{"formula": "trigonal Cs2ScCoBr6", "sg": "P-3m1, No. 164", "xc": "DFT-LDA", "largest spin moment on one atom [μB]": 1.944}
{"formula": "orthorhombic CuGeO3", "sg": "Pmma, No. 51", "xc": "r2SCAN+rVV10", "remark": "not the ground state", "largest spin moment on one atom [μB]": 0.713}
{"formula": "La2FeCoO6", "sg": "R-3", "case": "Sn substituting for Co, 1 in 4", "xc": "GGA-PBEsol", "largest spin moment on one atom [μB]": 3.533}
{"formula": "CsInVCl6", "sg": "P312", "case": "(11-20) surface, 9.8 Å film", "xc": "PBEsol+SOC", "remark": "not the ground state; doubtful: the cells may differ in a second way, such as a distortion that only some of them made, so their differences needn't come from the stated change", "largest spin moment on one atom [μB]": 2.381}
{"formula": "InGa4Al2P7", "sg": "R3m", "case": "neutral P vacancy (site 1 of 7), 42-atom cell", "xc": "r2SCAN meta-GGA", "largest spin moment on one atom [μB]": 0.099}
{"formula": "FeIn2Se4", "sg": "I-42m", "xc": "r2SCAN meta-GGA", "largest spin moment on one atom [μB]": 3.436, "density of states within about 0.2 eV of the Fermi level [states/eV per atom]": 0.084, "spin polarisation near the Fermi level [%]": -100}
{"formula": "tetragonal Ag2MnSnS4", "sg": "I-4, No. 82", "xc": "PBEsol+U", "largest spin moment on one atom [μB]": 4.485}
{"formula": "rhombohedral RbCrSe2", "sg": "R-3m, No. 166", "case": "(11-20) face, 5.7 Å thick layer", "xc": "HSE06 hybrid DFT", "largest spin moment on one atom [μB]": 3.485}
{"formula": "La2CoCuO6", "sg": "R-3", "xc": "HSEsol", "largest spin moment on one atom [μB]": 1.000}
{"formula": "rhombohedral Ba2SrRuO6", "sg": "R-3, No. 148", "xc": "HSE06 hybrid DFT", "remark": "not the ground state", "largest spin moment on one atom [μB]": 1.225}
{"formula": "triclinic HFeO2", "sg": "P1, No. 1", "xc": "optB88-vdW", "largest spin moment on one atom [μB]": 3.637, "observed": "HFeO2 (Pnma): ordered moment = 3.64 μB (for Fe, 64.8 K, neutron powder diffraction)"}
{"formula": "monoclinic FeNb2S6", "sg": "C2/m, No. 12", "case": "ultrathin sheet, 2-layer slab", "xc": "HSE06 hybrid DFT", "largest spin moment on one atom [μB]": 2.609}
{"formula": "monoclinic HgMnF6", "sg": "C2/m, No. 12", "xc": "HSE06+D3(BJ)", "largest spin moment on one atom [μB]": 2.897}
{"formula": "perovskite KNiF3", "sg": "Pm-3m, No. 221", "xc": "DFT-LDA", "largest spin moment on one atom [μB]": 1.418, "observed": "ordered moment = 1.9 μB (perovskite, for Ni, neutron diffraction)"}
{"formula": "orthorhombic GdPS", "sg": "Pnma, No. 62", "xc": "r2SCAN meta-GGA", "largest spin moment on one atom [μB]": 7.019}
{"formula": "NaLiMnBr2Cl2", "sg": "Pm", "xc": "SCAN", "largest spin moment on one atom [μB]": 4.533}
{"formula": "orthorhombic Gd2Te3", "sg": "Pnma, No. 62", "case": "(0 0 1) face, 11.6 Å thick layer", "xc": "GGA-PBEsol", "largest spin moment on one atom [μB]": 6.956}
{"formula": "LiTl2TiCl6", "case": "(10-10) film, about 12 Å thick (on the ordered crystal's own axes), with F for the outermost Cl", "xc": "GGA-PBEsol", "remark": "doubtful: the result may have an error that comes from the set-up or the analysis", "largest spin moment on one atom [μB]": 0.664}
{"formula": "Mg2MnGaN4", "sg": "Pmn21", "case": "(010) surface, 11.4 Å film", "xc": "WC", "largest spin moment on one atom [μB]": 1.676}
{"formula": "monoclinic Nb3ReSe8", "sg": "Cm, No. 8", "xc": "r2SCAN+D3(BJ)", "largest spin moment on one atom [μB]": 0.537}
{"formula": "tetragonal PuOBr", "sg": "P4/nmm, No. 129", "case": "(1 0 0) face, 4.0 Å thick layer", "xc": "r2SCAN meta-GGA", "largest spin moment on one atom [μB]": 4.986}
{"formula": "tetragonal KMoPO5Cl", "sg": "P4/nmm, No. 129", "case": "(1 0 0) face, 9.7 Å thick layer", "xc": "rMS-RPBEl", "largest spin moment on one atom [μB]": 0.859}
{"formula": "trigonal Li2ReBr6", "sg": "P-31m, No. 162", "case": "ultrathin sheet, 1-layer", "xc": "r2SCAN+rVV10", "remark": "not the ground state", "largest spin moment on one atom [μB]": 2.208}
{"formula": "ErSeI", "sg": "Pmmn", "case": "sheet, 1 layer", "xc": "r2SCAN+D3(BJ)", "remark": "not the ground state", "largest spin moment on one atom [μB]": 2.946}